DFT results

Task: estimate the HSE06 hybrid DFT result for Sr<sub>2</sub>SnPbSi (space group Pm, No. 6) ((010) in-plane biaxial strain of +2.4%).
Answer: lowest zone-center optical phonon frequency (negative if imaginary) 49.77 cm⁻¹

Q: What does DFT (PBEsol) give for WV5N3 (space group P3m1) (remark: without LO-TO splitting)?
A: The highest phonon wavenumber at q = 0 (without LO–TO splitting) is 651 cm⁻¹.

Q: What does r2SCAN meta-GGA give for CaBiO2Cl (space group Cmcm)?
A: The D<sub>calc</sub> is 5.634 g/cm³, the mean nearest-neighbour (NN) spacing is 2.440 Å, the cell parameter a is 5.594 Å, the b-axis length is 12.07 Å, the lattice constant c is 5.527 Å and the ⟨d<sub>NN</sub>⟩ (Ca site, 4-fold coordination) is 2.314 Å.

Q: What does DFT-LDA give for HfZrCO (space group P4/mmm)?
A: The bulk elastic modulus is 260 GPa.

Q: What does SevenNet-l3i5 (machine-learned potential) give for HfZr<sub>2</sub>Al (space group P4/mmm, No. 123)?
A: The heat of formation is -0.3 eV per atom.

Q: What does optB86b-vdW give for H<sub>4</sub>MgCdO<sub>4</sub> (space group P1, No. 1)?
A: The electron effective mass m* is 0.37 m_0.

Q: What does SG4 give for Zr<sub>2</sub>ZnN (space group P6<sub>3</sub>/mmc, No. 194)?
A: The heat of formation is -1.0 eV per atom.

Task: estimate the r2SCAN meta-GGA result for La4O (space group Pm-3m) (-2.4% biaxial strain in the (110) plane).
Answer: mean atomic volume 27 A^3/atom

Task: estimate the HSE06 hybrid DFT result for RbCa<sub>2</sub>TaO<sub>5</sub> (space group Immm, No. 71).
Answer: lowest zone-center optical phonon frequency (negative if imaginary) 93.99 cm⁻¹

Task: estimate the HSE06 hybrid DFT result for Zn<sub>2</sub>CdGe<sub>3</sub>As<sub>6</sub> (space group C2, No. 5).
Answer: computed E<sub>g</sub> 0.0 eV

Task: estimate the r2SCAN meta-GGA result for MgZnGaAl<sub>2</sub> (space group I4mm, No. 107).
Answer: cell parameter a 3.988 Å, lattice constant c 11.30 Å, D<sub>calc</sub> 3.945 g/cm³ and mean nearest-neighbour (NN) spacing 2.581 Å

Q: What does HSE06 hybrid DFT give for Ca<sub>2</sub>MoO<sub>5</sub> (space group C2, No. 5) (external pressure of 3 GPa) (remark: without LO-TO splitting)?
A: The highest phonon wavenumber at q = 0 (without LO–TO splitting) is 856 cm⁻¹.

Task: estimate the r2SCAN meta-GGA result for wakefieldite (YVO<sub>4</sub>).
Answer: mean atomic volume 13 A^3/atom
When it is measured, the volume is 13.28 Å³/atom (diffraction).

Q: What does PBEsol+D3(BJ) give for Cd<sub>2</sub>PbSTe<sub>2</sub> (space group P3m1, No. 156)?
A: The heat of formation is -0.3 eV per atom.

Task: estimate the HSE06 hybrid DFT result for TaTiW<sub>8</sub> (space group P-1, No. 2).
Answer: heat of formation -0.1 eV per atom

Task: estimate the PET-OMAD-S (machine-learned potential) result for InGaPAs (space group P3m1) (+1.6% biaxial strain in the (10-10) plane).
Answer: lowest zone-center optical phonon frequency (negative if imaginary) 32.30 cm⁻¹